Calculated properties

Within GGA-PBE, the (001) surface of rock-salt ZnO (Fm-3m) (6.4 Å film) (remark: doubtful: it includes the strain energy of another functional's geometry) is found to have a surface formation energy of 0.52 J/m2.
In experiments on CuSr2O4 (I4/mmm), a = 3.795, c = 12.507 Å (oxygen content 4-δ). Within GGA-PBE, CuSr2O4 (I4/mmm, tetragonal) is found to have a cell parameter a of 3.902 Å and a c-axis lattice parameter of 12.33 Å.
Within GGA-PBE, the (11-20) facet of La2SSe2 (P-6m2, hexagonal) (9.3 Å slab) is found to have a conduction band minimum below the vacuum level of 2.67 eV.
Within GGA-PBEsol, a substitutional Ag impurity at the Pt site (Ag_{Pt}) in PtPdTe2 (P2_1/m, monoclinic) (Ag doping level: 25%) is found to have a near-Fermi-level density of states (DOS, window half-width ≈ 0.4 eV) of 0.491 states/eV per atom.
A 2D sheet of CdCl2 (P-4m2, tetragonal) (5-layer) was studied in r2SCAN+rVV10, where its electron effective mass m* equals 0.39 m_e.
Within GGA-PBEsol, TaW7 (P-4m2, tetragonal) is found to have a calculated E_gap of 0.00 eV.
Within PBE+D3, a sheet of CdBrI (P3m1) (2 layers) is found to have a cleaving energy of 0.21 J/m2.
Neutral antisite Ga on the Pd sublattice (Ga_{Pd}) in Ga3Pd2La (P6/mmm, hexagonal) (cell size N_atoms = 36) was studied in GGA-PBEsol, where its near-Fermi-level density of states (DOS, window half-width ≈ 0.4 eV) equals 0.380 states/eV per atom.
The (100) facet of FeNaAs (P4/nmm, tetragonal) (3.9 Å slab) was studied in GGA-PBEsol (remark: doubtful: it includes the strain energy of another functional's geometry), where its surface formation energy equals 1.14 J/m2.
A (001) film of ScS (about 8 Å thick) was studied in DFT-LDA, where its electron work function equals 3.01 eV.
The (010) facet of RuVO4 (P2_1/c, monoclinic) (7.1 Å slab) was studied in GGA-PBE (remark: doubtful: it includes the strain energy of another functional's geometry), where its surface formation energy equals 1.00 J/m2.
Within GGA-PBEsol, the (11-20) facet of CdMgSSe (R3m, rhombohedral) (6.2 Å slab) is found to have an ionization potential (IP) of 5.98 eV.
Substitutional Pb (Pb_{Sn}) in bct Sn (I4/mmm, tetragonal) (Pb doping level: 12.5%) was studied in r2SCAN meta-GGA, where its cell parameter a equals 4.070 Å, its c-axis lattice parameter equals 3.350 Å, its average distance from the dopant site to its 10 nearest neighbors equals 3.334 Å and its volume change per atom equals 2.301 %.
Experiment gives PbS (Fm-3m) an electron affinity of 4.6 eV (300 K). Within rSCAN, the (110) facet of galena (PbS) (Fm-3m, cubic) (8.5 Å slab) is found to have a conduction band minimum below the vacuum level of 3.26 eV.
Within MACE-MPA-0 (machine-learned potential), a neutral Ga-site vacancy (V_{Ga}) (next to 3 As and 1 P) in Ga2In2PAs3 (R3m, rhombohedral) (32-atom cell, chemical potentials of the pure elements) is found to have an E_f of 2.52 eV.
TaNbCN (I-4m2) was studied in r2SCAN meta-GGA, where its theoretical density equals 11.40 g/cm3, its average nearest-neighbour interatomic distance equals 2.203 Å, its cell parameter a equals 4.437 Å, its c-axis lattice parameter equals 8.878 Å, its mean Nb–neighbor distance (6 nearest neighbors) equals 2.226 Å and its mean Ta–neighbor distance (6 nearest neighbors) equals 2.212 Å.
AlCrMnVO6 (R3, rhombohedral) was studied in GGA-PBE, where its highest Γ-point phonon frequency of the simulation cell equals 633.0 1/cm and its maximum local spin moment equals 3.649 Bohr magnetons.
Ba6N2BiAs (Fm-3m, cubic) was studied in rSCAN (remark: doubtful: it includes the strain energy of another functional's geometry), where its Ba3NBi–Ba3NAs mixing energy (Pm-3m endmembers as reference) equals 6.174 meV per atom.
Within GGA-PBE, Ga substituting for Ge in GeSiO4 (Cmmm) (under +1.6% of biaxial strain in the (001) plane ({001} on the underlying tetragonal axes), 1 in 4) is found to have a ΔE_sub of 1.00 eV.
A neutral Cu-site vacancy (V_{Cu}) in Cu4KSe3 (P4/mmm, tetragonal) (32-atom cell, chemical potentials of the pure elements) was studied in PET-OMAD-S (machine-learned potential), where its E_f equals 0.11 eV.
Within PET-OMAD-S (machine-learned potential), a substitutional Sb impurity at the Ge site (Sb_{Ge}) in Al2YGe2 (P-3m1, trigonal) (1-in-12 replacement) is found to have a ΔE_sub of 0.66 eV.
Within DFT-LDA, the (010) surface of In4Sn (C2/m) (3.6 Å film) (remark: doubtful: it includes the strain energy of another functional's geometry) is found to have a surface formation energy of 0.58 J/m2.
The (100) facet of SiSn (Pmm2, orthorhombic) (10.7 Å thick hydrogen-passivated film) was studied in GGA-PBE, where its ionization potential (IP) equals 4.53 eV.
Within SevenNet-l3i5 (machine-learned potential), the (100) surface of Pd2TeSe3 (P21) (12.1 Å film) is found to have a surface formation energy of 0.23 J/m2.
A neutral W-site vacancy (V_{W}) in a sheet of WS2 (supercell of 36 atoms at an in-plane biaxial strain of +1.2%) was studied in GGA-PBEsol, where its ionization potential (IP) equals 5.65 eV.
The (001) facet of TiGeO4 (P-42_1m, tetragonal) (5.9 Å slab) was studied in GGA-PBE, where its ionization potential (IP) equals 7.72 eV.
In the lab, unstrained BaZrO3 (perovskite, Pm-3m) shows a band gap of 5.0 eV (powder, optical spectroscopy). BaZrO3 (Cmmm) (under +0.8% of biaxial strain in the (110) plane) was studied in HSE06@PBE, where its calculated widest gap in the density of states around EF equals 4.900 eV and its calculated energy separation between the highest filled and lowest empty states equals 4.900 eV.
Within GGA-PBE, the (100) surface of HfZrO4 (Pmmn) (7.2 Å film) (remark: doubtful: it includes the strain energy of another functional's geometry) is found to have a surface formation energy of 1.02 J/m2.
The (100) facet of Al4CuPt (I422, tetragonal) (6.1 Å slab) was studied in MS2 (remark: doubtful: it includes the strain energy of another functional's geometry), where its surface formation energy equals 1.61 J/m2.
Within r2SCAN+D3(BJ), Bi substituting for Se (site 2 of 5) in Hf2Sn2S3Se5 (Pm) (1 in 10) (remark: doubtful) is found to have a ΔE_sub of 1.51 eV.
Within MACE-MPA-0 (machine-learned potential), Al8Ni2Co4RhPt (I4/mmm, tetragonal) is found to have a shear sound speed (polycrystalline) of 3.447 km s⁻¹ and a Debye temperature (elastic) of 496.8 K.
Within HSE06@PBE, the (110) surface of In2Si2O7 (C2/m) (5.2 Å film) is found to have a conduction band minimum below the vacuum level of 4.77 eV.